Simulation summary

| Formula | Symmetry | Case | Method | Remark | Result | measured |
|---|---|---|---|---|---|---|
| Ti3V3C4 | P3m1 | - | PBE | - | magnetic moment 0.19 μB per atom | - |
| NiAs-type VP | - | - | PBEsol | - | density 5.279 g/cm³; mean distance to the nearest neighbour 2.370 Å; lattice constant a 3.085 Å; lattice constant c 6.254 Å; mean distance from the P site to its 6 nearest neighbours 2.370 Å | density 5 g/cm³ (specific gravity), a = 3.18 Å (NiAs type) |
| 4H-SiC | P63mc | -2.4% biaxial strain in the (0001) plane | non-SCC DFTB (tight binding) | - | energy relative to the unstrained cell 23.13 meV/atom; mean in-plane stress, positive in tension -15.75 GPa | - |
| CsInI4 | Cmmm | - | PBEsol | - | hole mass (harmonic mean over directions) 2.272 m_e | - |
| Nb5MoN6 | Amm2 | - | PBE | - | density of states within about 0.4 eV of the Fermi level 0.224 states/eV per atom | - |
| R8 Si | R-3 | - | LDA | - | lowest optical phonon at the zone centre (negative if imaginary) 131.0 cm⁻¹ | - |
| ZrSnTe | P4/nmm | at the lattice parameters of ZrGeTe | PBE | - | lowest optical phonon at the zone centre (negative if imaginary) 91.49 cm⁻¹ | - |
| ordered Zr0.5Hf0.5N | Pmmn | -0.75% uniaxial strain parallel to [010] | PET-OMat-S (machine-learned potential) | - | volume 11.9 Å³ per atom | - |
| PbAl2HfO6 | P4/mmm | - | MACE-MPA-0 (machine-learned potential) | - | elastic constant C44 116.8 GPa; Poisson's ratio (Hill average) 0.249; longitudinal speed of sound in a polycrystal 6.022 km/s; transverse speed of sound in a polycrystal 3.482 km/s; elastic Debye temperature 524.8 K | - |
| ordered PbZr0.5Ti0.5O3 | Amm2 | +2% uniaxial strain parallel to [010] | PBE | doubtful | electron effective mass 1.11 electron masses | - |
| ScGaSb2 | P3m1 | - | PW91 | - | hole mass (harmonic mean over directions) 0.122 m_e | - |
| Hf2ZrNb2N5 | I4mm | +1.6% biaxial strain in the (100) plane | PET-MAD-S 1.6 (machine-learned potential) | - | volume 11.7 Å³ per atom | - |
| LiInS2 | Pna21 | - | SevenNet-l3i5 (machine-learned potential) | - | formation energy -0.95 eV per atom | - |
| TiTaMoCo9 | P4mm | - | MACE-MPA-0 (machine-learned potential) | - | bulk modulus 215 GPa | - |
| ordered Hf0.2Zr0.8N | I4/m | - | WC | - | density of states within about 0.2 eV of the Fermi level 0.348 states/eV per atom | - |
| TaCo2P | I41/amd | - | PBE | - | largest spin moment on one atom 0.000 μB | - |
| Rb2SiBrI5 | I4mm | - | LDA | - | volume 35.1 Å³ per atom | - |
| ordered MoS1.5Se0.5 | R3m | - | PBE+D3(BJ) | - | lattice constant a 3.183 Å; lattice constant c 36.38 Å; density 5.726 g/cm³; mean distance to the nearest neighbour 2.421 Å; shortest distance from S to its first shell of neighbours 2.396 Å; longest distance from S to its first shell of neighbours 2.407 Å | - |
| ordered PtS0.75SeTe0.25 | Pm | +2% biaxial (001) strain at constant perpendicular cell length | rev-vdW-DF2 | doubtful: the gap is so narrow that the bands may be crossed or inverted | calculated smallest direct gap 0.440 eV | - |
| GeCr2O4 | I2_12_12_1 | - | PBE+U | - | largest spin moment on one atom 3.730 μB | - |
| ordered Sn0.5Ge0.5O2 | Cmmm | +0.5% uniaxial strain parallel to [100] | CHGNet 0.3.0 (machine-learned potential) | - | volume 11.2 Å³ per atom | - |
| NbTa3 | Cmmm | - | r²SCAN | - | calculated band gap 0.00 eV | - |
| Cd5S2Se2Te | I-4m2 | -3% uniaxial strain along [001] | Stillinger-Weber (force field) | - | volume 27.3 Å³ per atom | - |
| CuSn3O4 | Fmm2 | - | PBE+D3(BJ) | - | longest distance from Cu to its first shell of neighbours 1.953 Å | - |
| Na2LiFeF6 | P-3m1 | - | r²SCAN | doubtful: it includes the strain energy of another functional's geometry | formation energy -2.78 eV per atom | - |
| In2GaAl3N6 | Cm | -1.6% uniaxial strain parallel to [010] | PBEsol | - | volume 12.1 Å³ per atom | - |
| HfTi3C2N2 | Pmm2 | - | GFN1-xTB (tight binding) | - | volume 9.9 Å³ per atom | - |
| CoPd | Cmmm | +1% uniaxial strain parallel to [001] | MACE-MPA-0 (machine-learned potential) | - | volume 13.4 Å³ per atom | - |
| Mg2TiSiO6 | R3 | uniaxial [11-20] strain of +2.4%, laterally clamped | PBEsol | - | mean distance to the nearest neighbour 1.864 Å; shortest distance from Si to its first shell of neighbours 1.755 Å; longest distance from Si to its first shell of neighbours 1.916 Å | - |
| NaCl-type NdSe | - | - | MACE-MPA-0 (machine-learned potential) | - | volume 26.7 Å³ per atom | volume 25.40 Å³/atom (diffraction) |
| ordered Cd0.5Zn0.5Se | P3m1 | - | PBE+D3 | - | energy relative to the Pmc21 structure 17.36 meV/atom | - |
| ordered Ba0.5Sr0.5HfO3 | Fm-3m | - | LDA | - | calculated band gap 3.53 eV | - |